Calculated properties

At the GGA-PBEsol level, AlSc2Hf (P4/mmm) shows a lowest optical-branch frequency at the BZ center (negative for an imaginary mode) of 133.9 cm-1, a ρ$_{ph}$(300 K) in the ab plane of 34.72 μΩ·cm, an e-ph resistivity at room temperature (I ∥ c) of 54.59 μΩ·cm, a λ$_{ep}$ of 0.430 and an average distance an electron travels between collisions at room temperature of 3.687 nm.
According to PET-OMAD-S (machine-learned potential), Sc$_2$Se (I4/mmm) has a lowest optical-branch frequency at the BZ center (negative for an imaginary mode) of 109.4 cm-1.
At the r²SCAN level, CdRhF$_6$ (R$\bar{3}$) (lattice parameters set to HgRhF$_6$ values) shows a lowest optical-branch frequency at the BZ center (negative for an imaginary mode) of 111.7 cm-1.
At the HSE06 level, anti-ThCr2Si2-type La$_2$BiO$_2$ (strained +1.12% in shear between [001] and [100]) shows a calculated band gap of 0.00 eV.
According to r2SCAN+D3(BJ), vacancy-ordered double perovskite Rb2SnCl6 (Fm-3m) (-2% uniaxial strain along [001]) has a calculated minimum direct band gap of 2.945 eV. When unstrained Rb2SnCl6 (Fm-3m) is measured, the optical gap is 4.42 eV (powder, diffuse reflectance).
According to r2SCAN+rVV10, SnC$_2$N$_2$Se$_2$ (P$\bar{1}$) (lattice parameters set to SnC$_2$N$_2$S$_2$ values) (remark: without LO-TO splitting) has a top zone-centre optical mode of 2147 cm-1.
According to mBEEF, Li$_3$Sr$_3$P$_2$Sb (P$\bar{6}$2m) has a calculated minimum direct band gap of 1.726 eV.
According to PET-MAD-S 1.6 (machine-learned potential), LiBaSb (P4/nmm) (remark: without LO-TO splitting) has a top zone-centre optical mode of 328 cm-1.
According to r2SCAN+D3(BJ), InSnSb (P6$_3$mc) has an average volume per atom of 29.2 Å³ per atom.
According to mBJ, SrPb3S4 (Cmmm) (remark: doubtful) has an effective mass of electrons of 0.24 m₀.
At the MACE-MPA-0 (machine-learned potential) level, AgCu$_2$SbTe$_4$ (I$\bar{4}$2m) ((110)-plane biaxial strain: +0.75%) shows an average volume per atom of 30.7 Å³ per atom.
At the GGA-PBEsol level, Ga$_3$AlSbN$_3$ (Pm) shows a density of states within about 0.2 eV of the Fermi energy of 0.190 states/eV per atom.
According to LDA, Ta3Pt (Pm-3n) has an average volume per atom of 16.5 Å³ per atom.
According to optB88-vdW, Li$_3$YAs$_2$ (P$\bar{3}$m1) has an average volume per atom of 17.6 Å³ per atom.
According to rigid-ion Morse (force field), MnNiO$_2$ (Cmmm) (pressurized to 8 GPa) has an average volume per atom of 9.6 Å³ per atom.
At the HSE06 level, ordered GeAl$_{1.5}$Ga$_{0.5}$O$_4$ (P1) shows a calculated band gap of 5.10 eV.
According to RS-DDH, LuPO$_4$ (P4/nbm) has a calculated minimum direct band gap of 7.820 eV. As measured, LuPO4 (I41/amd) has a band gap of 8.27 eV (approximate value).
At the SG4 level, Cs$_2$K$_2$OAt$_2$ (I4/mmm) shows a calculated band gap of 1.21 eV.
At the MACE-MPA-0 (machine-learned potential) level, MgCd$_3$Hg$_2$Te$_6$ (P3m1) (remark: without LO-TO splitting) shows a top zone-centre optical mode of 236 cm-1.
According to PBEsol+D4, AlB$_4$P$_5$ (R3m) has an average volume per atom of 12.8 Å³ per atom.
According to HSE06, BaSrLi (I4mm) (remark: doubtful) has a ⟨v$_F$⟩ of 3.485 10⁵ m/s.
At the GLLB-SC level, alpha-Al$_4$SiC$_4$ shows a calculated band gap of 2.38 eV. When Al4SiC4 (P63mc) is measured, the band gap is 2.5 eV (hexagonal wurtzite-type Al4SiC4, phase modulated spectroscopic ellipsometry).
At the PET-OMat-S (machine-learned potential) level, HfMoSn$_2$S$_8$ (C2/m) ((010)-plane biaxial strain: -0.75%) shows an energy difference ΔE with respect to the unstrained lattice of 0.618 meV per atom and an avg. in-plane stress (+ = tension) of -0.571 GPa.
At the SevenNet-0 (machine-learned potential) level, Ca$_3$LaFe$_4$C$_4$ (I4mm) ((100)-plane biaxial strain: -1%) shows a lowest optical-branch frequency at the BZ center (negative for an imaginary mode) of 64.56 cm-1.
According to r²SCAN, MgAl$_2$Se$_4$ (I$\bar{4}$2m) has an average volume per atom of 25.2 Å³ per atom.
According to rigid-ion Morse (force field), ordered MgSi$_{0.5}$Ge$_{0.5}$O$_3$ (C2/m) has a Voigt–Reuss–Hill shear modulus of 72.03 GPa, an E$_{Hill}$ of 193.3 GPa, a highest Γ-point phonon frequency of the simulation cell of 877.2 cm-1, a mixing enthalpy with respect to Cmcm MgSiO$_3$ and Cmcm MgGeO$_3$ of 4.549 meV per atom, an isotropic Poisson ratio (VRH) of 0.342 and an isotropic aggregate V$_P$ of 8.155 km/s.
According to GGA-PBEsol, FrAu$_2$CuSe$_2$ (C2/m) (uniaxially strained by +1% along [010]) has an average volume per atom of 30.7 Å³ per atom.
At the r²SCAN level, ordered Cd$_2$PbSe$_{1.5}$S$_{0.5}$Te (C2) (remark: without LO-TO splitting) shows a top zone-centre optical mode of 249 cm-1.
At the revTPSS level, Mo2RuNi (Pmm2) shows a density of states within about 0.2 eV of the Fermi energy of 1.010 states/eV per atom, a ⟨v$_F$⟩ of 3.488 10⁵ m/s and an energy difference ΔE with respect to the P4/mmm phase of 54.42 meV per atom.
At the HLE16 level, AgCuCdSiSe$_4$ (I$\bar{4}$) (remark: doubtful) shows a harmonic mean of the directional hole effective masses of 1.123 m₀.
At the MACE-MPA-0 (machine-learned potential) level, CoNi$_3$S$_4$ (P$\bar{4}$3m) shows an isotropic aggregate V$_P$ of 4.329 km/s, an isotropic aggregate V$_S$ of 2.289 km/s and a Debye temperature Θ$_D$ from the average sound velocity of 300.0 K.
At the HSE06 level, MgV$_2$O$_6$ (C2/m) ((010)-plane biaxial strain: -2.4%, cell clamped out of plane) shows a calculated band gap of 4.36 eV.